Calculated properties

Within rSCAN, rocksalt aluminium nitride is found to have a cell volume per atom of 8.2 A^3/atom. When AlN (P63mc) is measured, the volume is 10.43 Å³/atom (diffraction).
carbon in R-3m ((0001)-plane biaxial strain: +0.8%) was studied in rev-vdW-DF2, where its cell volume per atom equals 9.2 A^3/atom. In the lab, unstrained C (Fd-3m) shows a volume of 5.67 Å³/atom (303 K, diffraction).
PtO2 in P63mc (-1% uniaxial strain along [1-100]) was studied in PBE+D3(BJ), where its cell volume per atom equals 12.0 A^3/atom.
Within optB88-vdW, elemental tin in I-43d is found to have a cell volume per atom of 29.5 A^3/atom. Experiment gives Sn (I41/amd) a volume of 27.06 Å³/atom (298 K, diffraction).
Within BLYP+D3, AlInCu2Se4 in I-4 is found to have a cell volume per atom of 23.5 A^3/atom.
Ga3La in Pm-3m was studied in DFT-r2SCAN, where its cell volume per atom equals 22.0 A^3/atom.
Within DFT-r2SCAN, Pb2Au in I4/mcm is found to have a cell volume per atom of 26.2 A^3/atom. As measured, it has a volume of 25.13 Å³/atom (diffraction).
cadmium monosulfide in P63/mmc ((11-20)-plane biaxial strain: +2%) was studied in PET-OMat-S (machine-learned potential), where its cell volume per atom equals 21.6 A^3/atom. Measurements on unstrained CdS (F-43m) find a volume of 24.81 Å³/atom (diffraction).
Within PET-MAD-S 1.6 (machine-learned potential), Ta2SrBa3O9 in P-3m1 ((11-20)-plane biaxial strain: +1.6%) is found to have a cell volume per atom of 15.8 A^3/atom. Experiment gives unstrained Ta2SrBa3O9 (P63/mmc) a volume of 16.34 Å³/atom (diffraction).
Within PBE+D3(BJ), AlGaO3 in R-3 ((0001)-plane biaxial strain: +1.5%) is found to have a cell volume per atom of 9.6 A^3/atom.
Nb3HfSi4 in Pmmn was studied in PET-OMAD-S (machine-learned potential), where its cell volume per atom equals 16.0 A^3/atom.
SnZrSr2O6 in P4/mmm (at a pressure of 3 GPa) was studied in rigid-ion Morse (force field), where its cell volume per atom equals 13.7 A^3/atom.
Within DFT (LDA), IrTa3O8 in P2/m is found to have a cell volume per atom of 11.2 A^3/atom.
Within SevenNet-l3i5 (machine-learned potential), ZnCa3F8 in Cmmm is found to have a cell volume per atom of 15.3 A^3/atom.
Within PET-MAD-S 1.6+D3(BJ) (machine-learned potential), InBNP in P3m1 is found to have a cell volume per atom of 13.7 A^3/atom.
Bi2Se in P-3m1 (+2.4% strain applied along the [11-20] axis) was studied in GFN1-xTB (tight binding) (remark: doubtful: it relaxed to a cell whose proportions differ from the given one's by over 8%), where its cell volume per atom equals 28.6 A^3/atom.
VSiC2 in P3m1 was studied in DFT-PBE, where its cell volume per atom equals 11.0 A^3/atom.
Within rigid-ion Morse (force field), SnSiO4 in Fmmm is found to have a cell volume per atom of 23.3 A^3/atom.
Ti2CO2 in I-4m2 (+2% strain applied along the [100] axis) was studied in DFT-r2SCAN, where its cell volume per atom equals 12.8 A^3/atom.
Within PET-MAD-S 1.6 (machine-learned potential), tantalum heminitride in P63/mmc is found to have a cell volume per atom of 13.4 A^3/atom.
Within rigid-ion Morse (force field), MgZnO2 in I-42d (-0.5% biaxial strain in the (100) plane) is found to have a cell volume per atom of 11.9 A^3/atom.
thallous triiodide in I4/mmm was studied in PBE+D3(BJ), where its cell volume per atom equals 38.8 A^3/atom.
Within MS2, Ni3IrGe2Si2 in Pm is found to have a cell volume per atom of 13.1 A^3/atom.
PbSb2O6 in R-3m (at 3 GPa) was studied in DFT-PBE, where its cell volume per atom equals 13.2 A^3/atom. Experimentally, PbSb2O6 (P-31m) at ambient pressure has a volume of 14.54 Å³/atom (diffraction).
Pd4S5F3 in Imm2 (at a pressure of 9 GPa) was studied in DFT-PBE, where its cell volume per atom equals 15.7 A^3/atom.
Within DFT-PBE, vanadium(IV) oxide in Pmc21 ((001)-plane biaxial strain: +4.5%) (remark: not the ground state) is found to have a cell volume per atom of 11.3 A^3/atom. Experimentally, unstrained VO2 (P21/c) has a volume of 9.79 Å³/atom (diffraction).
Within PBE+D3, common salt (+1.5% strain applied along the [111] axis) is found to have a cell volume per atom of 22.8 A^3/atom. Measurements on unstrained NaCl (Fm-3m) find a volume of 22.42 Å³/atom (295 K, diffraction).
dicesium trisulfide in Cmc21 was studied in r²SCAN+rVV10, where its cell volume per atom equals 33.5 A^3/atom. Experimentally, Cs2S3 (Cmc21) has a volume of 34.21 Å³/atom (diffraction).
ZrNbCN in P4/mmm (-1.5% uniaxial strain along [001]) was studied in DFT-PBEsol, where its cell volume per atom equals 11.4 A^3/atom.
Si3CGe2 in Imm2 ((001)-plane biaxial strain: +1.5%) was studied in SevenNet-l3i5 (machine-learned potential) (remark: doubtful: it relaxed to a cell whose proportions differ from the given one's by over 8%), where its cell volume per atom equals 17.6 A^3/atom.
Within SevenNet-l3i5 (machine-learned potential), Nb5P6 in P63/mcm is found to have a cell volume per atom of 16.6 A^3/atom.
lanthanum aluminum germanide in I41md was studied in vdW-DF-cx, where its cell volume per atom equals 23.2 A^3/atom. In the lab, LaAlGe (I41md) shows a volume of 23.23 Å³/atom (diffraction).